Simulation summary

AuBr4Cs in #15 | HSE | calculated min. direct gap: 2.52 eV
Br2ClI5 in #1 | HSE | calculated min. direct gap: 2.04 eV
TlSr2TaO6 in I4/m | HSE | calculated min. direct gap: 3.86 eV
Hf2NiO5 in #87 | GGA-PBE | calculated min. direct gap: 0.29 eV
LiBH4 (lithium borohydride) in #216 | GGA-PBE | calculated min. direct gap: 7.20 eV
Co2O6Sr3 in #44 | r2SCAN+U | calculated min. direct gap: 1.50 eV
PbO (lead(II) oxide) in #113 | HSE | calculated min. direct gap: 2.94 eV; vs lab value: PbO (P4/nmm): smallest direct gap = 2.84 eV (300 K, optical absorption)
RbCd2Zn2Sb3 in P63/mmc | HSE | calculated min. direct gap: 0.72 eV
Cl7HfNbS in #5 | HSE | calculated min. direct gap: 2.35 eV
Be2MgSe5Zn2 in #5 | r2SCANh | calculated min. direct gap: 3.69 eV | mass per unit volume: 4.51 g/cc | formation energy ΔE_cp relative to the most competing phases: 28 meV per atom
IrO4V in #109 | HSE | calculated min. direct gap: 0.89 eV
LaLi2N4Re in #121 | GGA-PBE | calculated min. direct gap: 1.80 eV
Ruddlesden-Popper Sr2TiO4 in I4/mmm | r2SCANh | calculated min. direct gap: 3.46 eV | mass per unit volume: 5.05 g/cc | formation energy ΔE_cp relative to the most competing phases: -11 meV per atom; vs lab value: density = 4.7 g/cm³
Mn3Rb2S4 in #1 | r2SCAN+rVV10 | calculated min. direct gap: 2.13 eV
BrI2OP in #2 | HSE | calculated min. direct gap: 3.18 eV
CeHgF6 in Pmn21 | r²SCAN | calculated min. direct gap: 2.22 eV
CaGa2N2 in #194 | HSE | calculated min. direct gap: 2.42 eV
2H-tin disulfide | r²SCAN | calculated min. direct gap: 2.20 eV; vs lab value: smallest direct gap = 2.88 eV (optical measurement)
TlAlF4 (thallium tetrafluoroaluminate) in #140 | HSE | calculated min. direct gap: 5.42 eV
Na3(HSO4)(SO4)·H2O in P1 | r²SCAN | calculated min. direct gap: 5.85 eV
Br5HV3 in #63 | r2SCAN+U+rVV10 | calculated min. direct gap: 1.52 eV
Li3Ba2NbN4 in C2/c | r2SCANh | calculated min. direct gap: 3.57 eV | mass per unit volume: 4.82 g/cc | formation energy ΔE_cp relative to the most competing phases: 2 meV per atom
SnF2 (stannous fluoride) in #92 | HSE | calculated min. direct gap: 4.91 eV | mass per unit volume: 4.28 g/cc | formation energy ΔE_cp relative to the most competing phases: -27 meV per atom; vs lab value: SnF2 (monoclinic, C2/c): density = 4.87 g/cm³ (single crystal)
AgI6Nb in #163 | HSE | calculated min. direct gap: 1.03 eV
CaBeVN3 in P21/c | r²SCAN | calculated min. direct gap: 2.20 eV
Ba2SbTe in #14 | HSE | calculated min. direct gap: 1.36 eV
Li4S4Ti in #137 | HSE | calculated min. direct gap: 3.99 eV
zinc-blende cadmium oxide | HSE | calculated min. direct gap: 0.99 eV; vs lab value: CdO (rock salt, Fm-3m): smallest direct gap = 2.3 eV
CoIn2MnO6 in #14 | r2SCAN+U | calculated min. direct gap: 1.64 eV
MnO7S2 in #5 | HSE | calculated min. direct gap: 6.47 eV
beta-lithium phosphate | HSE | calculated min. direct gap: 8.10 eV | mass per unit volume: 2.50 g/cc | formation energy ΔE_cp relative to the most competing phases: -145 meV per atom; vs lab value: density = 2.46 g/cm³ (lithiophosphate, measured specific gravity); Li3PO4 (γ, Pnma): band gap = 8.0 eV (single crystal)
ITe2Tl5 in #140 | HSE | calculated min. direct gap: 0.71 eV